Simulation summary

Formula & Symmetry & Case & Method & Remark & Result & lab value \\
\hline
InYCO & R$\bar{3}$m & - & LDA & - & effective mass of electrons 0.24 mₑ & - \\
B1 barium oxide & - & external pressure of 4 GPa & TPSS & - & average volume per atom 20.3 Å3/atom & - \\
BiBa$_2$Rb$_2$Sb & P$\bar{4}$m2 & constrained to the K$_2$Ba$_2$BiSb lattice & HSE06 & without LO-TO splitting & ω$_{max}$(Γ) 116 cm^-1 & - \\
Rb4H2O2BrCl & Pm & - & SevenNet-0 (machine-learned potential) & - & ΔH$_f$ -1.58 eV/atom & - \\
Pd$_4$Se & P$\bar{4}$2$_1$c & uniaxially strained by +1.2% along [001] & r2SCAN & - & unit cell dimension a 5.247 Å; unit cell dimension c 5.759 Å; crystallographic density D$_x$ 10.57 g/cc; nearest-neighbor distance averaged over all atoms 2.464 Å; minimum first-shell distance around Se 2.464 Å; longest Se–neighbour distance in the first coordination sphere 2.521 Å & unstrained Pd4Se (P-421c): a = 5.23, c = 5.646 Å, density = 10.74 g/cm³ (pycnometry) \\
Ag$_3$CuSi$_2$Se$_6$ & P1 & - & r2SCAN & - & calculated electronic band gap 0.88 eV & - \\
Sc2Te & P-3m1 & - & PBEsol & - & Debye characteristic temperature from elastic data 261.8 K & - \\
GaCuAgIr & F$\bar{4}$3m & constrained to the IrPdCuGa lattice & r²SCAN+rVV10+SOC & - & DOS within ~0.2 eV of E$_F$ 0.339 states/eV per atom; mean Fermi velocity ⟨v$_F$⟩ 7.529 10⁵ m/s & - \\